r2SCAN+rVV10 gives SrBiO2Cl (Cmcm, no. 63) a lattice contribution to the thermal conductivity along a at 300 K (Boltzmann transport, r2SCAN functional) of 3.97 W/(m K), a lattice thermal conductivity along the b axis at 300 K (BTE, r2SCAN) of 1.34 W/(m K), a lattice contribution to the c-axis thermal conductivity at 300 K from Boltzmann transport theory at the r2SCAN level of 6.28 W/(m K), a phonon mean free path at 50% cumulative lattice thermal conductivity at 300 K (BTE, r2SCAN) of 16.3 nm, a lattice contribution to the thermal conductivity at 300 K (directional average, single isotope per element, r2SCAN + BTE) of 3.88 W/(m K) and a four-phonon scattering rate of heat-carrying phonons normalized to their total rate at 300 K (Boltzmann equation, r2SCAN functional) of 10.8 %.
r2SCAN+rVV10 gives CuCd2GaTe4 (I-42m) a lattice contribution to the thermal conductivity along a at 300 K (Boltzmann transport, r2SCAN functional) of 4.53 W/(m K), a lattice thermal conductivity along the b axis at 300 K (BTE, r2SCAN) of 4.53 W/(m K), a lattice contribution to the c-axis thermal conductivity at 300 K from Boltzmann transport theory at the r2SCAN level of 3.80 W/(m K), a phonon mean free path at 50% cumulative lattice thermal conductivity at 300 K (BTE, r2SCAN) of 94.3 nm, a lattice contribution to the thermal conductivity at 300 K (directional average, single isotope per element, r2SCAN + BTE) of 4.34 W/(m K) and a four-phonon scattering rate of heat-carrying phonons normalized to their total rate at 300 K (Boltzmann equation, r2SCAN functional) of 19.0 %.
DFT-r2SCAN predicts that Rb2SiS3 (C2/m) has a lattice contribution to the thermal conductivity along a at 300 K (Boltzmann transport, r2SCAN functional) of 0.61 W/(m K), a lattice thermal conductivity along the b axis at 300 K (BTE, r2SCAN) of 0.75 W/(m K), a lattice contribution to the c-axis thermal conductivity at 300 K from Boltzmann transport theory at the r2SCAN level of 0.54 W/(m K), a phonon mean free path at 50% cumulative lattice thermal conductivity at 300 K (BTE, r2SCAN) of 8.1 nm, a lattice contribution to the thermal conductivity at 300 K (directional average, single isotope per element, r2SCAN + BTE) of 0.65 W/(m K) and a four-phonon scattering rate of heat-carrying phonons normalized to their total rate at 300 K (Boltzmann equation, r2SCAN functional) of 24.1 %.
r2SCAN+rVV10 gives In2SbAs (P-4m2, no. 115) (remark: without scattering by electrons) a lattice contribution to the thermal conductivity along a at 300 K (Boltzmann transport, r2SCAN functional) of 12.84 W/(m K), a lattice thermal conductivity along the b axis at 300 K (BTE, r2SCAN) of 12.84 W/(m K), a lattice contribution to the c-axis thermal conductivity at 300 K from Boltzmann transport theory at the r2SCAN level of 11.48 W/(m K), a lattice contribution to the thermal conductivity at 300 K (directional average, single isotope per element, r2SCAN + BTE) of 12.42 W/(m K) and a LTC in the direction of easiest heat flow at 300 K from the phonon Boltzmann equation at the r2SCAN level of 12.84 W/(m K).
r2SCAN+rVV10 gives MgZn2Se3 (Cc) a lattice contribution to the thermal conductivity along a at 300 K (Boltzmann transport, r2SCAN functional) of 12.05 W/(m K), a lattice thermal conductivity along the b axis at 300 K (BTE, r2SCAN) of 10.80 W/(m K), a lattice contribution to the c-axis thermal conductivity at 300 K from Boltzmann transport theory at the r2SCAN level of 11.89 W/(m K), a phonon mean free path at 50% cumulative lattice thermal conductivity at 300 K (BTE, r2SCAN) of 167.1 nm, a lattice contribution to the thermal conductivity at 300 K (directional average, single isotope per element, r2SCAN + BTE) of 11.90 W/(m K) and a four-phonon scattering rate of heat-carrying phonons normalized to their total rate at 300 K (Boltzmann equation, r2SCAN functional) of 14.4 %. When MgZn2Se3 (alloy, P63mc) is measured, the thermal conductivity is 2.287 W/(m K) (295 K, photopyroelectric calorimetry).
r2SCAN+rVV10 gives AgInGeSe4 (I-4, no. 82) a lattice contribution to the thermal conductivity along a at 300 K (Boltzmann transport, r2SCAN functional) of 2.35 W/(m K), a lattice thermal conductivity along the b axis at 300 K (BTE, r2SCAN) of 2.35 W/(m K), a lattice contribution to the c-axis thermal conductivity at 300 K from Boltzmann transport theory at the r2SCAN level of 2.14 W/(m K), a phonon mean free path at 50% cumulative lattice thermal conductivity at 300 K (BTE, r2SCAN) of 79.9 nm, a lattice contribution to the thermal conductivity at 300 K (directional average, single isotope per element, r2SCAN + BTE) of 2.30 W/(m K) and a four-phonon scattering rate of heat-carrying phonons normalized to their total rate at 300 K (Boltzmann equation, r2SCAN functional) of 14.9 %.
DFT-r2SCAN gives Th2N2Se (P-3m1) a lattice contribution to the thermal conductivity along a at 300 K (Boltzmann transport, r2SCAN functional) of 19.06 W/(m K), a lattice thermal conductivity along the b axis at 300 K (BTE, r2SCAN) of 19.06 W/(m K), a lattice contribution to the c-axis thermal conductivity at 300 K from Boltzmann transport theory at the r2SCAN level of 7.95 W/(m K), a phonon mean free path at 50% cumulative lattice thermal conductivity at 300 K (BTE, r2SCAN) of 59.6 nm, a lattice contribution to the thermal conductivity at 300 K (directional average, single isotope per element, r2SCAN + BTE) of 15.68 W/(m K) and a four-phonon scattering rate of heat-carrying phonons normalized to their total rate at 300 K (Boltzmann equation, r2SCAN functional) of 5.9 %.
DFT-r2SCAN predicts that KYGeS4 (P2_1, no. 4) has a lattice contribution to the thermal conductivity along a at 300 K (Boltzmann transport, r2SCAN functional) of 1.33 W/(m K), a lattice thermal conductivity along the b axis at 300 K (BTE, r2SCAN) of 1.14 W/(m K), a lattice contribution to the c-axis thermal conductivity at 300 K from Boltzmann transport theory at the r2SCAN level of 0.53 W/(m K), a phonon mean free path at 50% cumulative lattice thermal conductivity at 300 K (BTE, r2SCAN) of 13.4 nm, a lattice contribution to the thermal conductivity at 300 K (directional average, single isotope per element, r2SCAN + BTE) of 0.98 W/(m K) and a four-phonon scattering rate of heat-carrying phonons normalized to their total rate at 300 K (Boltzmann equation, r2SCAN functional) of 13.9 %.
r2SCAN+rVV10 gives RhPBr2 (P3m1, no. 156) a lattice contribution to the thermal conductivity along a at 300 K (Boltzmann transport, r2SCAN functional) of 16.83 W/(m K), a lattice thermal conductivity along the b axis at 300 K (BTE, r2SCAN) of 16.83 W/(m K), a lattice contribution to the c-axis thermal conductivity at 300 K from Boltzmann transport theory at the r2SCAN level of 1.64 W/(m K), a phonon mean free path at 50% cumulative lattice thermal conductivity at 300 K (BTE, r2SCAN) of 38.6 nm, a lattice contribution to the thermal conductivity at 300 K (directional average, single isotope per element, r2SCAN + BTE) of 12.02 W/(m K) and a four-phonon scattering rate of heat-carrying phonons normalized to their total rate at 300 K (Boltzmann equation, r2SCAN functional) of 11.0 %.
DFT-r2SCAN gives α-Al4SiC4 a lattice contribution to the thermal conductivity along a at 300 K (Boltzmann transport, r2SCAN functional) of 32.24 W/(m K), a lattice thermal conductivity along the b axis at 300 K (BTE, r2SCAN) of 32.24 W/(m K), a lattice contribution to the c-axis thermal conductivity at 300 K from Boltzmann transport theory at the r2SCAN level of 19.92 W/(m K), a phonon mean free path at 50% cumulative lattice thermal conductivity at 300 K (BTE, r2SCAN) of 47.3 nm, a lattice contribution to the thermal conductivity at 300 K (directional average, single isotope per element, r2SCAN + BTE) of 28.35 W/(m K) and a four-phonon scattering rate of heat-carrying phonons normalized to their total rate at 300 K (Boltzmann equation, r2SCAN functional) of 3.7 %.
r2SCAN+rVV10 predicts that orthorhombic ZnSnN2 (Pna21) has a lattice contribution to the thermal conductivity along a at 300 K (Boltzmann transport, r2SCAN functional) of 47.16 W/(m K), a lattice thermal conductivity along the b axis at 300 K (BTE, r2SCAN) of 46.71 W/(m K), a lattice contribution to the c-axis thermal conductivity at 300 K from Boltzmann transport theory at the r2SCAN level of 48.59 W/(m K), a phonon mean free path at 50% cumulative lattice thermal conductivity at 300 K (BTE, r2SCAN) of 270.2 nm, a lattice contribution to the thermal conductivity at 300 K (directional average, single isotope per element, r2SCAN + BTE) of 55.79 W/(m K) and a four-phonon scattering rate of heat-carrying phonons normalized to their total rate at 300 K (Boltzmann equation, r2SCAN functional) of 5.7 %.
DFT-r2SCAN predicts that dolomite-type MgSn(BO3)2 has a lattice contribution to the thermal conductivity along a at 300 K (Boltzmann transport, r2SCAN functional) of 17.65 W/(m K), a lattice thermal conductivity along the b axis at 300 K (BTE, r2SCAN) of 17.65 W/(m K), a lattice contribution to the c-axis thermal conductivity at 300 K from Boltzmann transport theory at the r2SCAN level of 12.16 W/(m K), a phonon mean free path at 50% cumulative lattice thermal conductivity at 300 K (BTE, r2SCAN) of 58.5 nm, a lattice contribution to the thermal conductivity at 300 K (directional average, single isotope per element, r2SCAN + BTE) of 16.56 W/(m K) and a four-phonon scattering rate of heat-carrying phonons normalized to their total rate at 300 K (Boltzmann equation, r2SCAN functional) of 3.1 %.
DFT-r2SCAN predicts that CaAgAs (Pnma) has a lattice contribution to the thermal conductivity along a at 300 K (Boltzmann transport, r2SCAN functional) of 1.00 W/(m K), a lattice thermal conductivity along the b axis at 300 K (BTE, r2SCAN) of 1.34 W/(m K), a lattice contribution to the c-axis thermal conductivity at 300 K from Boltzmann transport theory at the r2SCAN level of 1.04 W/(m K), a phonon mean free path at 50% cumulative lattice thermal conductivity at 300 K (BTE, r2SCAN) of 28.9 nm, a lattice contribution to the thermal conductivity at 300 K (directional average, single isotope per element, r2SCAN + BTE) of 1.13 W/(m K) and a four-phonon scattering rate of heat-carrying phonons normalized to their total rate at 300 K (Boltzmann equation, r2SCAN functional) of 12.0 %.
DFT-r2SCAN predicts that LiVF4 (P2_1/c, no. 14) (remark: without scattering by spins) has a lattice contribution to the thermal conductivity along a at 300 K (Boltzmann transport, r2SCAN functional) of 2.82 W/(m K), a lattice thermal conductivity along the b axis at 300 K (BTE, r2SCAN) of 4.14 W/(m K), a lattice contribution to the c-axis thermal conductivity at 300 K from Boltzmann transport theory at the r2SCAN level of 5.33 W/(m K), a lattice contribution to the thermal conductivity at 300 K (directional average, single isotope per element, r2SCAN + BTE) of 4.06 W/(m K) and a LTC in the direction of easiest heat flow at 300 K from the phonon Boltzmann equation at the r2SCAN level of 5.39 W/(m K).
r2SCAN+rVV10 gives Zn2SiSe4 (I-42m, no. 121) a lattice contribution to the thermal conductivity along a at 300 K (Boltzmann transport, r2SCAN functional) of 6.54 W/(m K), a lattice thermal conductivity along the b axis at 300 K (BTE, r2SCAN) of 6.54 W/(m K), a lattice contribution to the c-axis thermal conductivity at 300 K from Boltzmann transport theory at the r2SCAN level of 10.01 W/(m K), a phonon mean free path at 50% cumulative lattice thermal conductivity at 300 K (BTE, r2SCAN) of 90.1 nm, a lattice contribution to the thermal conductivity at 300 K (directional average, single isotope per element, r2SCAN + BTE) of 7.93 W/(m K) and a four-phonon scattering rate of heat-carrying phonons normalized to their total rate at 300 K (Boltzmann equation, r2SCAN functional) of 9.0 %.
DFT-r2SCAN predicts that BaTiTeO6 (P312) has a lattice contribution to the thermal conductivity along a at 300 K (Boltzmann transport, r2SCAN functional) of 5.87 W/(m K), a lattice thermal conductivity along the b axis at 300 K (BTE, r2SCAN) of 5.87 W/(m K), a lattice contribution to the c-axis thermal conductivity at 300 K from Boltzmann transport theory at the r2SCAN level of 3.42 W/(m K), a phonon mean free path at 50% cumulative lattice thermal conductivity at 300 K (BTE, r2SCAN) of 24.0 nm, a lattice contribution to the thermal conductivity at 300 K (directional average, single isotope per element, r2SCAN + BTE) of 5.09 W/(m K) and a four-phonon scattering rate of heat-carrying phonons normalized to their total rate at 300 K (Boltzmann equation, r2SCAN functional) of 7.1 %.